Computed values

RbSr2AsBr2 (P-6m2, #187) | GW (G0W0 from PBE) | calculated energy gap: 1.16 eV
CuSn3O4, sheet | DFT (r2SCAN) | calculated energy gap: 0.00 eV
CsPbBr2Cl (P4/mmm), +2% biaxial strain in the (110) plane, other dimensions held | GW (G0W0 from PBE) | calculated energy gap: 2.53 eV [expt.: unstrained CsPbBr2Cl (alloy, Pnma): band gap 2.59 eV]
NaAsSeTe (P3m1, #156) | DFT (PBE) | calculated min. direct gap: 0.696 eV